Calculated properties

1. KAuCdS₂ (P2/c), +0.5% [100] uniaxial strain: hybrid DFT (HSE06) lattice parameter along the a axis 7.018 Å, unit-cell edge length b 5.571 Å, c lattice constant 7.151 Å, mass density 5.054 g cm⁻³, mean distance to the closest neighbouring atom 2.555 Å, d_min(S–first shell) 2.309 Å
2. MnPd₄ (P1̄), +1% [010] uniaxial strain: PBEsol+DMFT long-time d-shell moment in the paramagnet (maximum over sites) 4.144 μ_B, max. instantaneous d moment 4.216 μ_B
3. Pb3Zn3SeTe5 (P3m1): DFT (r2SCAN) mass density 6.050 g cm⁻³, mean distance to the closest neighbouring atom 2.784 Å, lattice parameter along the a axis 4.321 Å, c lattice constant 26.05 Å, mean bond length between the Pb site and its 4 nearest neighbours 3.157 Å
4. Mg₂HgCdSe₄ (P31m): DFT (PBEsol) formation energy per atom -0.79 eV/atom
5. Ag₂HgZrS₂Te₂ (C2): DFT (PBEsol) (remark: doubtful) CBM effective mass 0.41 m0
6. Cu₂ZnHfS₄ (P4̄2m): DFT (PBEsol) computed min. direct gap 1.149 eV
7. C₁₆H₁₁BrO (P2₁/c): HSE06+D3 (remark: doubtful: two programs disagree under rVV10) unit-cell edge length b 8.174 Å
8. Pt₂Si (I4/mmm): MACE-MPA-0 (machine-learned potential) (remark: doubtful) v_L (polycrystal) 4.157 km s⁻¹, isotropic aggregate V_S 1.807 km s⁻¹, elastic-constant Debye temperature T_D 243.1 K
9. ZnCuAg₃ (Cm): DFT (PBEsol) formation energy per atom 0.01 eV/atom
10. Al₅B₂P₂As₅ (R3m), (0001) biaxial strain, ε = +3%: DFT (r2SCAN) CBM effective mass 0.27 m0
11. Pb₄SSe₂Te (Cmmm): GFN1-xTB (tight binding) volume 26.1 Å3/atom
12. PrCuO₃ (R3̄c), shear strain of +3.38% between the [112̄0] and [0001] directions: DFT (PBEsol) density of states within about 0.2 eV of the Fermi energy 1.583 states/eV per atom, spin polarisation in the vicinity of the Fermi level 75.17 %, largest atomic spin magnetic moment 1.502 μ_B, energy difference ΔE with respect to the unstrained lattice 2.153 meV atom⁻¹, shear stress 1.841 GPa
13. Mn₃Al₅ (Cmmm): PET-OMat-S (machine-learned potential) G_H 74.93 GPa, isotropic Young's modulus in the Voigt–Reuss–Hill (VRH) scheme 183.8 GPa, ν_VRH 0.227, v_L (polycrystal) 6.850 km s⁻¹, isotropic aggregate V_S 4.073 km s⁻¹, elastic-constant Debye temperature T_D 560.1 K
14. BeZn5S5Se (P3m1): DFT (PBEsol) elastic-constant Debye temperature T_D 359.3 K
15. Sr₂Cu₃O₅ (Cmmm), (010) biaxial strain, ε = -1%: MACE-MPA-0 (machine-learned potential) energy difference ΔE with respect to the unstrained lattice 1.379 meV atom⁻¹, mean biaxial stress (tension positive) -1.655 GPa
16. Na2MnSiSe4 (P-4), +1% biaxial strain in the (100) plane: DFT (PBEsol) c lattice constant 8.967 Å, mass density 3.596 g cm⁻³, mean distance to the closest neighbouring atom 2.478 Å, d_min(Se–first shell) 2.288 Å, maximum first-shell Se–neighbour separation r_max 2.480 Å, ε_⊥ (normal to the (100) plane) -0.911 %
17. Ni₃Pd (I4/mmm), ferromagnetic configuration: hybrid DFT (HSE06) magnetization M 0.77 μB/atom [measured: Ni0.75Pd0.25 (alloy, Fm-3m): saturation moment per atom 0.59 μB]
18. HfSi₃C₄ (Amm2), ordered, space group Pm: GW (G₀W₀@r2SCAN) median energy of optical excitations 6.395 eV
19. RaAs₂O₆ (P3̄1m): hybrid DFT (HSE06) formation energy per atom -1.81 eV/atom
20. Ta₂PtSi₂ (Immm), using the Zr₂PtSi₂ cell parameters: DFT (PBEsol) bulk modulus 140 GPa
21. BaZn₂Si (R3m): MACE-MPA-0 (machine-learned potential) volume 24.5 Å3/atom
22. WMn₂Al (P4/mmm): rMS-RPBEl (remark: doubtful) spin polarisation in the vicinity of the Fermi level -82.00 %
23. Mg₄GaPb₅ (P4/mmm): LDA (VWN) computed energy band gap 0.00 eV
24. Pt₄Cu₃Al (I4/mmm): DFT (r2SCAN) volume 13.6 Å3/atom